Computed values

Calculations on MoZrLi2O6 (R-3, rhombohedral) with PBE yield a computed Eg (direct) of 2.377 eV. With LDA, we obtain for Hf4CN (P2/c) (on the lattice of Ti4CN) a mean density of states in a window of roughly ±0.4 eV centred on EF of 0.440 states/eV per atom. Calculations on cubic perovskite HgCsF3 (+2.4% biaxial strain parallel to (001), zero out-of-plane strain) with PBE yield an energy relative to the unstrained structure of 7.743 meV per atom and an average in-plane stress (tensile positive) of 2.286 GPa. With PBEsol, we obtain for Sn5Ge3 (P-43m, cubic) a mass density of 5.582 g/cm^3, an avg. NN distance rNN of 2.683 angstrom, a lattice parameter a of 6.226 angstrom and a mean distance between the tin site and the 4 closest atoms of 2.714 angstrom. Calculations on MgSiSe3 (Cm, monoclinic) (at 1.5 gigapascals) with rVV10 yield a lattice parameter a of 14.28 angstrom, a lattice parameter b of 3.624 angstrom, a cell parameter along the c axis of 9.329 angstrom, a mass density of 3.987 g/cm^3, an avg. NN distance rNN of 2.419 angstrom and an average first-shell bond length around the Mg site of 2.653 angstrom. With PET-OMat-S (machine-learned potential), we obtain for NiFeP (Pm, monoclinic) (ε_biax = +2% in the (010) plane) an energy relative to the unstrained structure of 7.814 meV per atom and an average in-plane stress (tensile positive) of 5.292 GPa. Calculations on InAl4Sb5 (Cm) with PBEsol yield a directional harmonic mean hole mass ⟨1/mh*⟩⁻¹ of 0.151 m_e. Calculations on Y2SbBi (R-3m) with PBEsol yield a volume per atom of 29.5 A^3/atom. With MACE-MPA-0 (machine-learned potential), we obtain for SnBi2PbO6 (R3, rhombohedral) (ε_biax = -1% in the (10-10) plane) an energy relative to the unstrained structure of -0.820 meV per atom and an average in-plane stress (tensile positive) of -0.633 GPa. With r2SCAN, we obtain for Al2GaScP4 (P4/mmm, tetragonal) (ε_biax = +2% in the (001) plane) a lattice parameter a of 3.715 angstrom, a cell parameter along the c axis of 10.14 angstrom, a mass density of 3.470 g/cm^3, an avg. NN distance rNN of 2.504 angstrom, a minimum distance from Sc to its nearest neighbors of 2.627 angstrom and a longest Sc bond length in the first coordination shell of 2.636 angstrom. With PBEsol, we obtain for a two-dimensional (2D) nanosheet of MoSeTe (biaxially strained in plane by +3.6%) an IP of 5.24 eV. Calculations on B2 MnAu (Pm-3m) with SevenNet-l3i5 (machine-learned potential) yield a volume per atom of 16.8 A^3/atom. With MACE-MPA-0 (machine-learned potential), we obtain for ZnCdO2 (P3m1, trigonal) (at the lattice parameters of MgZnO2) a lowest zone-centre optic mode frequency (negative when imaginary) of 35.73 cm^-1. With WC, we obtain for α-Sn (Fd-3m) (remark: without LO-TO splitting) a highest Γ-point phonon frequency of 183 cm^-1. In experiments on Sn (diamond cubic (alpha-Sn), Fd-3m), the highest zone-centre phonon is 198 cm⁻¹ (film, 300 K, Raman spectroscopy). Calculations on wolframite-type MgWO4 (P2/c) (+1.6% biaxial strain in the (100) plane) with AM05 yield an energy relative to the unstrained structure of 4.186 meV per atom and an average in-plane stress (tensile positive) of 3.677 GPa. With PBE+U, we obtain for Mn2Ti2SrO9 (Pmmn, orthorhombic) a volume per atom of 12.0 A^3/atom. Calculations on LiNbO3-type zinc metagermanate (ε_biax = -1% in the (0001) plane) with PET-MAD-S 1.6 (machine-learned potential) yield an energy relative to the unstrained structure of 3.026 meV per atom and an average in-plane stress (tensile positive) of -5.189 GPa. Calculations on NaCl-type strontium oxide with r2SCAN yield a volume per atom of 17.3 A^3/atom. As measured, SrO (Fm-3m) has a volume of 14.99 Å³/atom (diffraction). With PET-OMat-S (machine-learned potential), we obtain for Ni3MnCs4F12 (R-3m, rhombohedral) a lowest zone-centre optic mode frequency (negative when imaginary) of 59.12 cm^-1. Calculations on MnAg2Si (Fm-3m, cubic) with PBEsol yield a mass density of 8.045 g/cm^3, an avg. NN distance rNN of 2.716 angstrom, a lattice parameter a of 6.271 angstrom and a mean distance between the silver site and the 8 closest atoms of 2.716 angstrom. Calculations on Al4PSbAs2 (I-4, tetragonal) with HSE06 yield a computed Eg (direct) of 1.796 eV. Calculations on Hg4CdMg3O8 (Pm, monoclinic) with PBEsol (remark: doubtful: the gap is so narrow that the bands may be inverted) yield a directional harmonic mean hole mass ⟨1/mh*⟩⁻¹ of 2.699 m_e. With PBE, we obtain for RuPdSi2 (P21/m, monoclinic) a volume per atom of 14.3 A^3/atom. Calculations on YAlO3 (I4/mcm) with revPBE (remark: doubtful: it includes the strain energy of another functional's geometry) yield a formation energy per atom of -3.12 eV per atom. Experimentally, YAlO3 (perovskite, Pnma) has a formation enthalpy of -1813.4 kJ/mol (298 K). With PBEsol, we obtain for δ′-Al3Li (Pm-3m, cubic) (uniaxially strained by +1.5% along [111], zero transverse strain) (remark: without LO-TO splitting) a highest Γ-point phonon frequency of 370 cm^-1. With GW (G0W0 from PBE), we obtain for Ga2PAs (P3m1, trigonal) a computed Eg (direct) of 1.408 eV. In the lab, GaP0.5As0.5 (alloy, F-43m) shows a smallest direct gap of 2.04 eV (polycrystal, 1e+17 carriers per cm³, 300 K, electroreflectance). Calculations on Al2LuLaO6 (Imm2, orthorhombic) with SevenNet-0 (machine-learned potential) (remark: without LO-TO splitting) yield a highest Γ-point phonon frequency of 726 cm^-1. Calculations on 2H-WSSe (P63mc, hexagonal) (ε_biax = +2% in the (0001) plane) with r2SCAN+D3(BJ) yield a lowest zone-centre optic mode frequency (negative when imaginary) of 23.63 cm^-1. With GW (G0W0 from PBE), we obtain for beta-copper(I) chloride a computed Eg (direct) of 1.282 eV. In experiments on CuCl (sphalerite, F-43m), the band gap is 3.4 eV (4.2 K, direct). With MACE-MPA-0 (machine-learned potential), we obtain for B20 cobalt monosilicide (P213, cubic) a bulk modulus K of 254 GPa. In the lab, it shows a bulk modulus of 207 GPa. Calculations on PdNiLi4As4 (C2/m, monoclinic) (ε_biax = +1% in the (001) plane) with PET-OMAD-S (machine-learned potential) yield an energy relative to the unstrained structure of 1.323 meV per atom and an average in-plane stress (tensile positive) of 1.218 GPa. With SevenNet-0+D3(BJ) (machine-learned potential), we obtain for CdI2-type magnesium bromide an elastic stiffness c44 of 3.67 GPa and a Poisson's ratio νH in the Hill approximation of 0.268.